Crystal	Space group	Theory	Remark	Result	expt.
CoCuPtS4	Imma, No. 74	DFT-r2SCAN	-	computed least direct gap 1.02 eV; computed band gap with spin-orbit coupling 0.67 eV	-
Gd5O12V2	C2, No. 5	r2SCAN+U	-	computed least direct gap 1.51 eV	-
AlCu2InS2Se2	C2, No. 5	DFT-r2SCAN	-	computed least direct gap 0.93 eV	-
BiO6PdSb	P312, No. 149	DFT-r2SCAN	-	computed least direct gap 1.76 eV; computed band gap with spin-orbit coupling 0.93 eV	-
LuSF	R-3m	DFT-r2SCAN	-	computed least direct gap 3.60 eV	-
monoclinic F6FeNa3	-	r2SCAN+U	-	computed least direct gap 4.04 eV	-
VO(PO4)	P4/n	r2SCAN+rVV10	-	computed least direct gap 2.41 eV	-
Ba2H7O7Tl	C2/c, No. 15	DFT-r2SCAN	-	computed least direct gap 3.13 eV; computed band gap with spin-orbit coupling 3.08 eV	-
CaMoO4	C2/m, No. 12	DFT-r2SCAN	-	computed least direct gap 4.42 eV	CaMoO4 (tetragonal scheelite, I41/a): band gap 3.79 eV (powder, UV-vis diffuse reflectance)
SrY2Si3O10	P-1	DFT-r2SCAN	-	computed least direct gap 5.88 eV	-
Mo2O11Se2Sr	P-1, No. 2	r2SCAN+rVV10	-	computed least direct gap 2.83 eV	-
Cs3Ti2Cl9	P63/mmc	r2SCAN+U+rVV10	-	computed least direct gap 1.72 eV	-
As2Mo2O12Sr	P21/c, No. 14	DFT-r2SCAN	-	computed least direct gap 3.24 eV	-
InLaOSe2	Aem2, No. 39	DFT-r2SCAN	-	computed least direct gap 1.33 eV	-
CaO6RhSr3	R-3c, No. 167	DFT-r2SCAN	-	computed least direct gap 0.15 eV	-
O7VY3	C2221, No. 20	DFT-r2SCAN	-	computed least direct gap 1.96 eV	-
NSbSr2Zn	P21/m, No. 11	r2SCAN+rVV10	-	computed least direct gap 1.13 eV; computed band gap with spin-orbit coupling 0.64 eV	-
2H-S2W	P63/mmc, No. 194	r2SCAN+rVV10	-	computed least direct gap 1.95 eV; computed band gap with spin-orbit coupling 1.16 eV	smallest direct gap 2.0 eV (300 K, A exciton transition energy, exciton binding not added), band gap 1.35 eV (2H, bulk)
CuO5Ti2	C2/c, No. 15	DFT-r2SCAN	-	computed least direct gap 1.09 eV	-
lithium sodalite (Al3ClLi4O12Si3)	-	DFT-r2SCAN	-	computed least direct gap 6.04 eV	-
CrO4Tl2	C2/m, No. 12	DFT-r2SCAN	-	computed least direct gap 2.41 eV; computed band gap with spin-orbit coupling 2.37 eV	-
Zr(SeO3)2	P21/c	DFT-r2SCAN	-	computed least direct gap 4.33 eV	-
LiBeN	P21/c	DFT-r2SCAN	-	computed least direct gap 3.48 eV	-
Ga4MgMnSe8	P-4, No. 81	r2SCAN+rVV10	-	computed least direct gap 2.22 eV	-
CdCu2S3SiTe	Cm, No. 8	DFT-r2SCAN	-	computed least direct gap 1.08 eV; computed band gap with spin-orbit coupling 1.02 eV	-
defect chalcopyrite CdGa2S4	I-4	DFT-r2SCAN	-	computed least direct gap 2.73 eV	smallest direct gap 3.25 eV (thiogallate, 300 K, forbidden transition, optical)
CuNdO8W2	P-1, No. 2	DFT-r2SCAN	4f levels left out	computed least direct gap 1.63 eV; computed band gap with spin-orbit coupling 1.41 eV; computed least direct gap with spin-orbit coupling 1.58 eV	-
AlInO3	P63/mmc, No. 194	DFT-r2SCAN	-	computed least direct gap 3.35 eV	-
As3RbZn4	P4/mmm, No. 123	DFT-r2SCAN	-	computed least direct gap 0.30 eV	band gap 0.58 eV (polycrystal, Arrhenius fit of intrinsic resistivity above 595 K)
Cu2GaO7SmSr2	Ima2, No. 46	DFT-r2SCAN	4f levels left out	computed least direct gap 1.11 eV	-
Ga2SnGeS6	Fdd2	r2SCAN+rVV10	-	computed least direct gap 1.51 eV; computed band gap with spin-orbit coupling 1.51 eV	-
Cd5S4Te	R3m, No. 160	r2SCAN+rVV10	-	computed least direct gap 0.15 eV; computed band gap with spin-orbit coupling 0.00 eV	CdS0.8Te0.2 (alloy, wurtzite, P63mc): optical gap 2.0 eV (film, direct allowed transition, optical transmission)